First-principles data

Experiment gives BiSBr (Pnma) a band gap of 1.95 eV (experimental value quoted from Springer Materials). an optimally tuned hybrid with spin-orbit coupling gives demicheleite-(Br) (bismuth thiobromide) (r2SCAN+rVV10 optimized structure) a computed band-gap energy of 2.22 eV. Experimentally, Li2CdGeS4 (Pmn21) has a band gap of 3.15 eV. SCAN predicts that Li2CdGeS4 [Pmn21, no. 31] has a computed band-gap energy of 2.74 eV. Experimentally, Cs5P5Se12 (P-4) has an optical gap of 2.17 eV (approximate, absorption edge). G0W0 from r2SCAN, plus r2SCAN's shift by spin-orbit coupling predicts that Cs5P5Se12 [P-4, no. 81] (r2SCAN+rVV10 optimized structure) has a computed band-gap energy of 2.85 eV. In the lab, Mg2GeSe4 (Pnma) shows a band gap of 2.02 eV (orthorhombic, single crystal). G0W0 from r2SCAN, plus r2SCAN's shift by spin-orbit coupling gives Mg2GeSe4 [Pnma] (on the r2SCAN structure) a computed band-gap energy of 2.96 eV. In the lab, Cs2MgSn3Se8 (P212121) shows a band gap of 1.92 eV (orthorhombic). vdW-DF-cx gives Cs2MgSn3Se8 [P212121] a computed band-gap energy of 1.08 eV. In the lab, PbCO3 (Pnma) shows a band gap of 4.4 eV. PBE0 predicts that cerussite (PbCO3) [Pnma] has a computed band-gap energy of 5.62 eV. When SrGa2S4 (Fddd) is measured, the band gap is 4.4 eV (orthorhombic). r2SCANh gives SrGa2S4 [Fddd] a computed band-gap energy of 3.93 eV. When BaZrS3 (Pnma) is measured, the band gap is 1.7 eV (distorted perovskite, powder, photoluminescence and diffuse reflectance). r2SCAN with spin-orbit coupling predicts that perovskite barium zirconium trisulfide (r2SCAN+rVV10 optimized structure) has a computed band-gap energy of 1.30 eV.